Computed values

formula  space group  system  measured  functional  remark  result
MoF3  Pm-3m  -  MoF3 (rhombohedral VF3 type, R-3c): ordered moment = 3 μB (for Mo, approximate, neutron diffraction)  HSEsol  -  highest spin moment of any atom 2.612 μB
CuMn2Se4  Fd-3m  spins parallel  -  LDA  -  highest spin moment of any atom 2.387 μB
orthorhombic NbMoTi2O8  C222  -4.5% biaxial strain in the (001) plane  -  HSE06  -  highest spin moment of any atom 2.377 μB
tetragonal K2MnF5  P4/mmm  -  -  SOGGA11  not the ground state  highest spin moment of any atom 3.643 μB
R-phase BiFeO3  -  +3.6% shear strain between [0001] and [11-20]  unstrained BiFeO3 (perovskite, R3c): ordered moment = 3.7 μB (for Fe, neutron diffraction)  r2SCAN+rVV10  -  highest spin moment of any atom 3.869 μB; E(ε) − E(0) 2.010 meV/atom; stress in shear 1.458 GPa
tetragonal Li2MnCl4  I-4  spins up-up-down  -  PBEsol+U  -  highest spin moment of any atom 4.572 μB; E − E(FM start) -0.330 meV per Mn atom
rhombohedral KTlInTiCl6  R3  +2% biaxial strain in the (11-20) plane  -  HSE06  -  highest spin moment of any atom 0.876 μB; E(ε) − E(0) 0.195 meV/atom; direction-averaged in-plane stress σip (positive for tension) 0.299 GPa
tetragonal NpBr4  I41/amd  +2.25% biaxial strain in the (100) plane, other dimensions held  -  r2SCAN  -  highest spin moment of any atom 3.102 μB; E(ε) − E(0) 6.565 meV/atom; direction-averaged in-plane stress σip (positive for tension) 1.371 GPa
rhombohedral Cr3GaHfSe8  R3m  spins parallel  -  PBEsol  -  highest spin moment of any atom 2.857 μB; DOS within ~0.4 eV of EF 0.267 states/eV per atom; DOS spin polarization near EF 79.83 %
H4CuO2Cl2  Pmna  at 5 GPa  -  HSE06+D3(BJ)  -  highest spin moment of any atom 0.734 μB
orthorhombic Pb2FeTaO6  Pmm2  -  Pb2FeTaO6 (alloy, R3m): ordered moment = 3.08 μB (for Fe, 10 K, neutron powder diffraction)  LAK  not the ground state  highest spin moment of any atom 4.165 μB
rhombohedral Mg2MoInO6  R3  +1% biaxial strain in the (0001) plane  -  PBEsol+U  -  highest spin moment of any atom 1.058 μB